Task: estimate the PBE result for normal spinel magnesium aluminate.
Answer: theoretical lowest direct band-gap energy E_dir 5.121 eV

Task: estimate the GW (G0W0@PBE) result for tetragonal AlB2N3 (I-4m2) (+1.6% biaxial strain parallel to (001)).
Answer: theoretical lowest direct band-gap energy E_dir 4.983 eV

Task: estimate the HSE06+D3(BJ) result for trigonal CaGaSnH (P3m1).
Answer: theoretical lowest direct band-gap energy E_dir 1.533 eV

Experimentally, unstrained ZnGeN2 (orthorhombic, Pna21) has a band gap of 3.3 eV (direct).
Q: What does PBE0@PBE give for rhombohedral zinc germanium nitride (R-3m) (-2.4% biaxial strain parallel to (0001))?
A: The theoretical lowest direct band-gap energy E_dir is 3.155 eV.

Task: estimate the MS2 result for trigonal SrMg2N2 (P-3m1).
Answer: theoretical lowest direct band-gap energy E_dir 2.112 eV

When unstrained BaCd2As2 (P-3m1) is measured, the band gap is 0.73 eV (powder, photoluminescence).
Q: What does PBE give for trigonal BaCd2As2 (P-3m1) (constrained to the BaCd2P2 lattice)?
A: The theoretical lowest direct band-gap energy E_dir is 0.588 eV.

Q: What does rev-vdW-DF2 give for calcite-type cadmium carbonate (uniaxial [0001] strain of +1.5%, laterally clamped)?
A: The theoretical lowest direct band-gap energy E_dir is 3.709 eV.

As measured, BaF2 (Fm-3m) has a smallest direct gap of 11.0 eV (fluorite, single crystal, Γ15-Γ1 interband transition, above exciton peak, reflection spectra).
Q: What does GW (G0W0@PBEsol) give for cubic barium fluoride (Fm-3m)?
A: The theoretical lowest direct band-gap energy E_dir is 9.918 eV.

Q: What does PBEsol give for tetragonal GeSi7 (P-4m2)?
A: The theoretical lowest direct band-gap energy E_dir is 0.551 eV.

Experimentally, KInSe2 (C2/c) has an optical gap of 2.71 eV (at an unstated temperature, from a Tauc plot of absorption, on a film).
Task: estimate the LDA result for tetragonal KInSe2 (I4/mcm) (constrained to the TlInSe2 lattice).
Answer: theoretical lowest direct band-gap energy E_dir 1.813 eV

In experiments on unstrained NaF (Fm-3m), the band gap is 11.5 eV (approximate).
Task: estimate the GW (G0W0@PBE) result for rocksalt sodium fluoride (Fm-3m) (uniaxial strain ε = +1% along [111]).
Answer: theoretical lowest direct band-gap energy E_dir 10.52 eV

Experimentally, MgGeP2 (sphalerite, F-43m) has a band gap of 2.0 eV.
Task: estimate the LDA result for chalcopyrite magnesium germanium phosphide.
Answer: theoretical lowest direct band-gap energy E_dir 1.245 eV

Task: estimate the HSE06@PBE result for orthorhombic cesium peroxide (Immm) (+2.4% biaxial strain parallel to (001)).
Answer: theoretical lowest direct band-gap energy E_dir 3.329 eV

Task: estimate the AM05 result for 2H-germanium carbide (-1% biaxial strain parallel to (0001)).
Answer: theoretical lowest direct band-gap energy E_dir 3.139 eV

As measured, unstrained PtS (P42/mmc) has a band gap of 0.64 eV (thermal gap).
Task: estimate the LDA result for PtS (P42/mmc) (-2.25% uniaxial strain along [001]).
Answer: theoretical lowest direct band-gap energy E_dir 0.628 eV

In the lab, NaI (Fm-3m) at ambient pressure shows a band gap of 5.86 eV.
Task: estimate the PBEsol result for NaI (Fm-3m) (at 2 GPa).
Answer: theoretical lowest direct band-gap energy E_dir 3.873 eV

In experiments on Al3GaN4 (alloy, P63mc), the band gap is 5.2 eV (film, doped, 295 K, photoluminescence).
Task: estimate the B3LYP result for tetragonal Al3GaN4 (P-4m2).
Answer: theoretical lowest direct band-gap energy E_dir 5.243 eV

Q: What does r²SCAN give for alpha-beryllium sulfate?
A: The theoretical lowest direct band-gap energy E_dir is 8.124 eV.

Measurements on unstrained ZnS (sphalerite, F-43m) find a band gap of 3.7 eV (0 K).
Q: What does HSE06 give for zincblende zinc sulfide (+1.5% biaxial strain parallel to (001))?
A: The theoretical lowest direct band-gap energy E_dir is 3.361 eV.

Task: estimate the PBEsol+D3(BJ) result for trigonal GaAlAs2 (P3m1) (2 GPa).
Answer: theoretical lowest direct band-gap energy E_dir 0.952 eV

Q: What does HSE06@PBE give for trigonal Rb2PtSi2 (P-3m1)?
A: The theoretical lowest direct band-gap energy E_dir is 0.481 eV.

Task: estimate the r²SCAN+D3(BJ) result for NaInSe2 (R-3m) (-2.4% biaxial strain in the (0001) plane).
Answer: theoretical lowest direct band-gap energy E_dir 1.761 eV

In experiments on Li3Sb (Fm-3m), the smallest direct gap is 3.1 eV (film, optical).
Task: estimate the LDA result for hexagonal lithium antimonide (P63/mmc).
Answer: theoretical lowest direct band-gap energy E_dir 1.776 eV

Q: What does HSE06@PBE give for ZnCS3 (R-3c)?
A: The theoretical lowest direct band-gap energy E_dir is 1.891 eV.